r2SCAN meta-GGA gives bismuth metasilicate (Cmc2₁) (-1% biaxial strain in the (100) plane) a V/N of 13.8 Å3/atom.
MS2 predicts that Mg₂NiPd (Fm3̄m) (on the lattice of Mg2NiCu) has a net magnetization of 0.10 μB/atom.
HSE06 hybrid DFT predicts that MgZn₃S₂Te₂ (C2) (remark: doubtful: it includes the strain energy of another functional's geometry) has a mixing enthalpy with respect to I4̄2d Mg₂STe and I4̄2d Zn₂STe of 6.258 meV per atom.
r2SCAN+D3(BJ)-ATM gives Zr2TaNb5O12 (P1) an ε∞ (isotropic average) of 6.347 and a direction-averaged n(0) of 2.519.
DFT-LDA predicts that Al₄NAs₂Bi (I4̄) (remark: without LO-TO splitting) has a top zone-centre optical mode of 555 cm-1.
DFT (PBEsol) gives Rb2WOCl5 (I4mm) (-0.75% uniaxial strain along [001]) a N(E) within ~0.2 eV of EF of 0.418 states/eV per atom, a strain energy per atom of 0.088 meV per atom and a σ_uniaxial (tensile > 0) of -0.113 GPa.
SOGGA predicts that Mg₇Sn (Fm3̄m) has a ΔEf of -0.06 eV atom⁻¹.
r2SCAN meta-GGA gives Pd₃AuZn₄ (P4/mmm) a ΔEf of -0.50 eV atom⁻¹.
r2SCAN meta-GGA gives SbNO (Cc) an ε∞ (isotropic average) of 3.906 and a direction-averaged n(0) of 1.976.
r2SCAN meta-GGA gives MgPdGa (P-6m2) a lowest optical-branch frequency at the BZ center (negative for an imaginary mode) of 82.01 cm-1, a phonon resistivity ρph perpendicular to c at room temperature of 6.882 micro-ohm cm, a phonon-limited resistivity along the c axis at room temperature of 17.01 micro-ohm cm, a λep of 0.314 and an electronic mean free path ℓ at room temperature of 14.74 nm.
r2SCAN+SOC gives Zr₂TaNbGe₂ (Immm) a V/N of 18.6 Å3/atom.
HSEsol+SOC gives CuBiOTe (P4/nmm) (+1.5% uniaxial strain along [100]) a theoretical lowest direct band-gap energy E_dir of 0.281 eV, a strain energy per atom of 1.403 meV per atom and a σ_uniaxial (tensile > 0) of 1.565 GPa.
Measurements on LiH (Fm-3m) find a volume of 8.16 Å³/atom (diffraction). DFT (PBEsol) predicts that LiH (Fm-3m) has a V/N of 7.8 Å3/atom.
r2SCAN+rVV10 predicts that Pb₃SnO₆ (R3̄) (+2% uniaxial strain along [11-20]) has a V/N of 14.3 Å3/atom.
r2SCAN meta-GGA gives Er2BiO2 (I4/mmm) (on the lattice of La2BiO2) a net magnetization of 1.13 μB/atom.
PET-OMat-S (machine-learned potential) predicts that CuGa₄AlTe₈ (P4̄2m) has a Hill-averaged shear modulus GH of 17.82 GPa, an E_Hill of 44.39 GPa, an elastic constant C11 of 44.52 GPa, an elastic constant C12 of 22.98 GPa, an elastic constant C13 of 20.81 GPa and an elastic constant C33 of 43.30 GPa.
Experimentally, NaMoTl2F6 (Fm-3m) has a volume of 16.17 Å³/atom (diffraction). r2SCAN meta-GGA gives NaMoTl₂F₆ (Fm3̄m) a V/N of 15.9 Å3/atom.
PET-OMAD-S (machine-learned potential) gives Pt₃Tl (Pm3̄m) a V/N of 16.4 Å3/atom.
r2SCAN meta-GGA gives K4HgSb2 (R-3m) a theoretical energy band gap of 1.23 eV.
MS-PBEl predicts that MoRu (Pmma) (on the lattice of MoPt) has a N(E) within ~0.2 eV of EF of 1.316 states/eV per atom.
r2SCAN+rVV10 gives Ge₂Bi₂Se₅ (R3m) (remark: doubtful: the gap is so narrow that the bands may be crossed or inverted) a theoretical lowest direct band-gap energy E_dir of 0.336 eV.
BEEF-vdW predicts that Mg₂CdZn₂O₅ (R3̄m) (-0.75% uniaxial strain along [1-100]) has a strain energy per atom of 0.393 meV per atom and a σ_uniaxial (tensile > 0) of -1.414 GPa.
DFT (PBEsol) gives La2GeTiO6 (R-3) (remark: doubtful) an ε∞ (isotropic average) of 7.760 and a direction-averaged n(0) of 2.786.
DFT (PBEsol) predicts that LiCd₂AlSe₄ (I4̄2m) has an εs of 9.2.
DFT (PBEsol) predicts that ScPt₂Cu (I4/mmm) has a ΔEf of -0.86 eV atom⁻¹.
r2SCAN meta-GGA predicts that InGa3Al2Sb6 (C222) has a V/N of 30.0 Å3/atom.
DFT-LDA predicts that HfAuAl (F-43m) has a V/N of 19.6 Å3/atom.
HSE06 hybrid DFT gives WCo₃In₂ (P4/mmm) a lowest optical-branch frequency at the BZ center (negative for an imaginary mode) of 81.11 cm-1.
optB88-vdW gives Nb₃Ru₄Mo (P4/mmm) (on the lattice of Nb3W4Mo) a N(E) within ~0.2 eV of EF of 1.670 states/eV per atom.
PET-OMAD-S (machine-learned potential) predicts that Ta₂WAl (P4/mmm) has a lowest optical-branch frequency at the BZ center (negative for an imaginary mode) of 121.1 cm-1.
DFT-LDA predicts that Au2AgZn (Pm) (remark: doubtful: it includes the strain energy of another functional's geometry) has a ΔEf of -0.10 eV atom⁻¹.
DFT-LDA gives CdHg₃S₃Te (Pmn2₁) a V/N of 26.7 Å3/atom.